{"formula": "tetragonal LaNi2Ge2", "sg": "I4/mmm", "case": "at 8 GPa", "xc": "RPBE", "theoretical energy band gap [eV]": 0.00, "observed": "LaNi2Ge2 (I4/mmm) at ambient pressure: band gap 0 eV (a metal, no gap)"}
{"formula": "trigonal RbAu3Se2", "sg": "P-3m1", "case": "+1.2% biaxial strain in the (0001) plane", "xc": "GW (G0W0 from PBE)", "theoretical energy band gap [eV]": 1.69}
{"formula": "cubic Ni2RuGe", "sg": "Fm-3m", "xc": "MS2", "theoretical energy band gap [eV]": 0.00}
{"formula": "triclinic HfZrCl8", "sg": "P-1", "case": "-3.6% biaxial strain in the (100) plane, other dimensions held", "xc": "PBE+D3(BJ)", "theoretical energy band gap [eV]": 3.46}
{"formula": "trigonal MnNiAs2", "sg": "P-3m1", "case": "-3.6% biaxial strain in the (0001) plane", "xc": "DFT (PBE)", "remark": "not the ground state", "theoretical energy band gap [eV]": 0.00}
{"formula": "tetragonal La3FeAl2O9", "sg": "P4/mmm", "case": "at 12 GPa", "xc": "DFT-LDA", "theoretical energy band gap [eV]": 0.00}
{"formula": "tavorite LiHFePO5", "case": "no spin", "xc": "DFT (PBEsol)", "theoretical energy band gap [eV]": 0.00}
{"formula": "HfZrSe3Te", "case": "sheet", "xc": "rSCAN", "theoretical energy band gap [eV]": 0.00}
{"formula": "monoclinic GeSiN2O", "sg": "P21", "case": "+3% biaxial strain in the (100) plane", "xc": "DFT (PBE)", "theoretical energy band gap [eV]": 3.15}
{"formula": "Hg2STe", "sg": "Cm", "case": "on the lattice of Cd2STe", "xc": "DFT-LDA", "theoretical energy band gap [eV]": 0.00}
{"formula": "B20 CoSi", "sg": "P213", "case": "at 4 GPa", "xc": "mBJ", "theoretical energy band gap [eV]": 0.00}
{"formula": "monoclinic hafnium(IV) oxide", "sg": "P21/c", "xc": "DFT (PBE)", "theoretical energy band gap [eV]": 4.10, "observed": "band gap 5.7 eV (monoclinic)"}
{"formula": "orthorhombic WHfSi2O8", "sg": "Imm2", "case": "+2% biaxial strain in the (001) plane", "xc": "DFT (PBEsol)", "remark": "doubtful: the gap is so narrow that the bands may be crossed or inverted", "theoretical energy band gap [eV]": 0.07}
{"formula": "rhombohedral NaNO3 (nitrate of soda)", "sg": "R32", "case": "+2.25% shear strain between [1-100] and [0001]", "xc": "DFT (PBE)", "theoretical energy band gap [eV]": 2.84}
{"formula": "trigonal Al4TeSeS2", "sg": "P3m1", "xc": "HSE06+D3(BJ)", "theoretical energy band gap [eV]": 0.98}
{"formula": "trigonal HfZr2S6", "sg": "P-3m1", "case": "-1.5% biaxial strain in the (0001) plane", "xc": "DFT-LDA", "theoretical energy band gap [eV]": 0.00}